Calculated properties

Within r2SCAN+rVV10, rubidium indium bromide (RbInBr2) in Amm2, orthorhombic is found to have a D_calc of 4.31 g/cm^3, an energy relative to competing phases of 25 meV/atom and an E_coh per atom of 2.96 eV/atom.

Within DFT-PBE, YCCl in C2/m, monoclinic is found to have a net spin moment of 0.00 Bohr magnetons per atom.

Within DFT-HSE06, rubidium sodium titanium sulfide (RbNa3TiS4) in P-43m, cubic is found to have a formation energy per atom of -1.39 eV/atom.

Within r2SCAN+rVV10, TlPSe2S in Immm is found to have a D_calc of 5.38 g/cm^3, an energy relative to competing phases of 7 meV/atom and an E_coh per atom of 3.18 eV/atom.

Within r2SCAN, on the structure from B3LYP, potassium lithium oxide (KLiO) in P6_3/mmc, hexagonal is found to have an optical relative permittivity at the r²SCAN level of 2.91.

Be7SiN6 in P31m, trigonal was studied in DFT-r2SCAN, where its static relative permittivity equals 13.0.

lutetium bismuth zirconium oxide (Lu2BiZrO4) in P4/mmm, tetragonal was studied in DFT-r2SCAN, where its D_calc equals 9.41 g/cm^3, its E_coh per atom equals 6.65 eV/atom and its DOS at the Fermi level equals 0.063 per eV per atom.

Within PBEsol with the coupling to phonons, Cu2SeS in P3m1 is found to have an electronic heat capacity coefficient γ_el of 10.91 mJ/(mol K²).

lithium indium oxide (Li3InO3) in P-31m, trigonal was studied in DFT-HSE06, where its computed minimum direct energy gap equals 4.79 eV.

Experiment gives LiBa4Nb3O12 (P63mc) a volume of 13.91 Å³/atom (diffraction). Within DFT-r2SCAN, lithium barium niobium oxide (LiBa4Nb3O12) in R3m, rhombohedral is found to have a mean atomic volume of 14.2 A^3/atom.

Within PBEsol, for the best-conducting or the mean polarisation, lithium magnesium platinum germanide (LiMgPtGe) in F-43m, cubic (wavelength: 633, thickness: 10) is found to have a lowest plasmon energy for the most conductive or the average polarisation of 1.95 eV.

Experiment gives Sc2S3 (Fddd) a band gap of 2.8 eV. Within DFT-HSE06, Sc2S3 in Fddd is found to have a computed energy gap of 2.00 eV.

ordered MnSe0.25S0.75 in P4/mmm, tetragonal was studied in r2SCAN+rVV10, where its max. atomic moment equals 4.30 μ_B, its spontaneous magnetization equals 0.00 T and its ferromagnetic stabilization energy relative to the lowest competing magnetic order equals -113 meV per magnetic atom.

Ba2TiGe2O8 (barium titanium germanate) in P4bm, tetragonal was studied in at 0 K, r2SCAN, where its largest clamped electro-optic coefficient equals 6.04 pm/V, its clamped (n³r)_max equals 35.6 pm/V and its maximum clamped EO figure of merit n³r/ε_r (ε_r in the field direction) equals 2.04 pm/V.

MoSeS (molybdenum sulfide selenide) in P-6m2, hexagonal was studied in derived from a calculation of effective masses (r2SCAN on HSE06+D3's structure, without spin-orbit coupling), where its average in-plane electron effective mass (r2SCAN) equals 0.43 m_e.

Experiment gives Ba2TiO4 (P21/c) a formation enthalpy of -2243 kJ/mol. Ba2TiO4 (barium orthotitanate) in I4/mmm, tetragonal was studied in DFT-HSE06, where its formation energy per atom equals -3.09 eV/atom.